Simulation summary

With r2SCAN, for the best-conducting or the mean polarisation, we obtain for Ta5AlC4 (R-3m, rhombohedral) a lowest plasmon excitation energy (polarization-averaged or polarized along the best-conducting direction) of 23.54 eV. With a calculation of effective masses (r2SCAN on HSE06's structure, without spin-orbit coupling), we obtain for InGaAl2N4 (Pm, monoclinic) a mh* along the lightest direction of 0.46 m_e, a largest principal effective mass of holes of 3.87 m_e, an energy separation between the highest and second-highest valence bands at the VBM k-point of 0.30 eV, a minimum CB to CB+1 separation ΔE_min around the CBM of 2.24 eV and a minimum splitting between the top two valence bands near the VBM of 0.21 eV. With r2SCAN+rVV10, we obtain for CsHgCl3 (P3221, trigonal) a CBM effective mass of 0.46 m_e. With HSE06, we obtain for BAsO3 (P213, cubic) a calculated minimum direct band gap of 6.38 eV. Calculations on LiCuZrS3 (Cmc21, orthorhombic) with r2SCAN, of the electrons alone, at long wavelengths yield a refraction index of 2.846 and a birefringence magnitude of 0.810. Calculations on Mn3GeN (I4/mcm, tetragonal) with r²SCAN yield a total magnetic moment per atom of 0.65 μ_B/atom. Measurements on it find a saturation moment per atom of 0.158 μB (T4 tetragonal, approximate, extrapolated to 0 K and infinite field). With r2SCAN+rVV10, we obtain for YSn4O(PO4)3 (P63, hexagonal) a calculated band gap of 3.71 eV. With r²SCAN, we obtain for PbBrCl3 (P21/m, monoclinic) an ion-clamped dielectric constant of 4.30. With r²SCAN, we obtain for Na2TaNbS4 (P-6m2, hexagonal) a crystal density of 5.26 g/cm³, an energy relative to competing phases of 8 meV atom⁻¹ and an E_coh per atom of 4.94 eV atom⁻¹. Calculations on TiS (P63/mmc, hexagonal) with r²SCAN yield a volume of 14.9 Å3/atom. Measurements on it find a volume of 15.18 Å³/atom (diffraction). With r2SCAN+D4, we obtain for IBr (Cmcm) a volume of 38.0 Å3/atom. With r2SCAN+rVV10, we obtain for NaSc4Se5 (I4/m, tetragonal) a photon-energy span of the optically clear window above the lowest-lying plasmon mode of 0.00 eV, a width of the energy window where the principal components of Re ε differ in sign of 0.00 eV, a chroma C* of 28, a lightness index L* of 35, an a* of 21 and a color coordinate b* of -18.